First-principles data

GGA-PBE predicts that Ta2NbSiB in Cmmm has a theoretical electronic band gap of 0.00 eV. r2SCAN+rVV10 gives BiCmBr6 in R-3 a theoretical electronic band gap of 3.08 eV. r2SCAN meta-GGA gives KZnBi in P63/mmc a density of 5.17 g/cc, an energy relative to competing phases of -46 meV atom⁻¹, a cohesion energy of 1.92 eV atom⁻¹ and a DOS at the Fermi level of 0.02 per eV per atom. r2SCAN+U gives Ba2CaCuFe2F14 in C2/c (remark: the magnetic order is undecided) a largest atom-resolved magnetic moment of 4.05 Bohr magnetons, a saturation magnetisation μ_0M_s of 0.00 T and an energetic preference for ferromagnetism over the lowest-lying alternative ordering of -14 meV per magnetic atom. GGA-PBE predicts that Li6OS2 in Fm-3m has a cell volume per atom of 13.3 Å³ per atom. HSE06 hybrid DFT predicts that RbBiO3 in Cmmm has a theoretical electronic band gap of 0.00 eV. rev-vdW-DF2 gives ThSeBr2 in C2/m a magnetic moment of 0.00 μB/atom. r2SCAN+D3 predicts that N2S5O4I4 in C2 has a cell volume per atom of 28.5 Å³ per atom. r2SCAN meta-GGA predicts that ZnPt(CN)6 in Fm-3m has a density of 2.34 g/cc, an energy relative to competing phases of 391 meV atom⁻¹ and a cohesion energy of 5.53 eV atom⁻¹. LDA against the same mixture predicts that CsAc2CuSe4 in Cmcm (compare: mixture) has a formation energy with respect to competing phases (LDA) of 20 meV atom⁻¹. GGA-PBE gives NiFeS15 in P1 a density of 1.91 g/cc, an energy relative to competing phases of 86 meV atom⁻¹ and a cohesion energy of 3.33 eV atom⁻¹. r2SCAN meta-GGA gives Li2CuHfO4 in Imm2 a density of 6.81 g/cc, an energy relative to competing phases of 57 meV atom⁻¹ and a cohesion energy of 5.48 eV atom⁻¹. r2SCAN linear response, mean field predicts that MnCoSi in P4/nmm (transition: Néel) has a molecular-field Néel point from a linear-response calculation of 1020 K. r2SCAN+U gives Rb6Ni5Mn6O23 in P1 a largest atom-resolved magnetic moment of 2.63 Bohr magnetons, a saturation magnetisation μ_0M_s of 0.00 T and an energetic preference for ferromagnetism over the lowest-lying alternative ordering of -5 meV per magnetic atom. r2SCAN+U gives NiMnFeO4 in Imma a formation energy of -1.68 eV atom⁻¹. r2SCAN meta-GGA predicts that TlSrPbTaO6 in R3 has a density of 9.01 g/cc and a cohesion energy of 5.40 eV atom⁻¹. PBEsol+DMFT at 600 K with a fixed double counting gives NbMnGa in P-62m (double counting: fixed, kelvin: 600) a magnetic-ion character at the poorer band edge in DMFT, set to 0 if gapless or if a wide band determines the gap of 0.0 %. HSE06 hybrid DFT gives FeGa2S4 in P-3m1 a theoretical electronic band gap of 1.79 eV. PBE+U predicts that BeFeF4 in I-4 (remark: without LO-TO splitting) has a top zone-centre optical mode of 746 cm⁻¹. GGA-PBEsol gives MgZr2Ru in P4/mmm a formation energy of -0.22 eV atom⁻¹. GGA-PBE gives half-Heusler TiNiSi a cell volume per atom of 14.5 Å³ per atom. In experiments on TiNiSi (Pnma), the volume is 13.19 Å³/atom (diffraction). r2SCAN meta-GGA gives Lu2HfO4S in Amm2 a magnetic moment of 0.00 μB/atom. HSE06 hybrid DFT predicts that SrCO3 in P212121 has a theoretical electronic band gap of 6.86 eV. GGA-PBE predicts that RuBe2 in P-62m has a formation energy of 0.02 eV atom⁻¹.